First-principles data

Formula & Symmetry & Case & Method & Remark & Result & measured \\
\hline
Cu6B2C3O3 & Pmm2, No. 25 & - & DFT (PBE) & - & density of states within about 0.4 eV of the Fermi energy 0.338 states/eV per atom & - \\
diamond-cubic Ge & Fd-3m & - & GFN1-xTB (tight binding) & - & Vickers hardness H_V from an empirical formula 5.123 GPa; aggregate compressional wave velocity V_P 4.816 km s⁻¹; transverse wave speed c_T in a polycrystalline solid 2.619 km s⁻¹; θ_D^el 300.0 K & Knoop hardness 750 kgf/mm², longitudinal speed of sound 5.5 km/s (single crystal), transverse speed of sound 3.1 km/s (293 K), Debye temperature 374 K \\
Hf3NbO8 & I-42m & -1% uniaxial strain along [001] & DFT (PBE) & doubtful: the average over energy may be far from the value at the Fermi level itself, and can even change the other way & density of states within about 0.4 eV of the Fermi energy 0.340 states/eV per atom & - \\
HfZrGe2O8 & I-4, No. 82 & +0.75% biaxial strain in the (001) plane & DFT (PBEsol) & - & V/N 10.4 Å³ per atom & - \\
MgScCH & P4/mmm, No. 123 & - & SevenNet-l3i5 (machine-learned potential) & - & B_0 120 GPa & - \\
Sc3InAlN5 & R3m, No. 160 & - & PET-OMat-S (machine-learned potential) & - & B_0 195 GPa & - \\
PtFe & R-3m & - & DFT (PBEsol) & - & density of states within about 0.2 eV of the Fermi energy 0.753 states/eV per atom; ⟨v_F⟩ 4.455 10⁵ m/s; spin polarization near E_F -49.77 %; highest spin moment of any atom 2.831 μB & PtFe (CuAuI type, P4/mmm): ordered moment 2.8 μB (for Fe, 300 K, ordered, moment parallel to c, neutron diffraction) \\
SiSn & Fm-3m, No. 225 & - & DFT (PBEsol) & - & ρ 5.627 g/cm3; average nearest-neighbour interatomic distance 2.788 Å; lattice parameter a 5.575 Å; d_min(Sn–any atom) 2.788 Å & - \\
titanium(IV) telluride & - & 2D sheet, on the lattice of MoTe2 & DFT (PBE) & - & density of states within about 0.4 eV of the Fermi energy 0.570 states/eV per atom & - \\
Cu & Fm-3m & +2% biaxial strain in the (001) plane & EAM (force field) & - & V/N 11.9 Å³ per atom & unstrained Cu (Fm-3m): volume 11.81 Å³/atom (diffraction) \\
VZr2NbSi4 & Pmm2, No. 25 & - & DFT (PBEsol) & - & ρ 5.715 g/cm3; average nearest-neighbour interatomic distance 2.631 Å; lattice parameter a 3.611 Å; unit-cell edge length b 7.643 Å; cell length c 4.618 Å; mean distance between the vanadium site and the 12 closest atoms 2.836 Å & - \\
GaAlNAs & P3m1, No. 156 & +2.4% uniaxial strain along [11-20] & MACE-MPA-0 (machine-learned potential) & - & V/N 16.3 Å³ per atom & - \\
Gd3TiC & Pm-3m, No. 221 & - & SevenNet-0 (machine-learned potential) & - & aggregate compressional wave velocity V_P 3.836 km s⁻¹; transverse wave speed c_T in a polycrystalline solid 2.090 km s⁻¹; θ_D^el 237.1 K & - \\
B1 magnesium selenide & - & +1.5% uniaxial strain along [110], other dimensions held & r2SCAN meta-GGA & - & frequency of the lowest Γ-point optical mode (negative values denote imaginary frequencies) 167.8 cm⁻¹; direction-averaged optical dielectric constant 5.761; polarization-averaged long-wavelength refractive index 2.400 & unstrained MgSe (rock salt, Fm-3m): electronic permittivity 5.9, refractive index 2.44 (at 589 nm) \\
Au2Bi2SnSb & Pmm2, No. 25 & - & MACE-MPA-0 (machine-learned potential) & doubtful: it relaxed to a cell whose proportions differ from the given one's by over 8% & formation enthalpy -0.04 eV/atom & - \\
Y2TaNbO8 & C2, No. 5 & +2.4% uniaxial strain along [100], other dimensions held & MACE-MPA-0 (machine-learned potential) & - & strain energy per atom 4.956 meV per atom; σ_uniaxial (tensile > 0) 4.904 GPa & - \\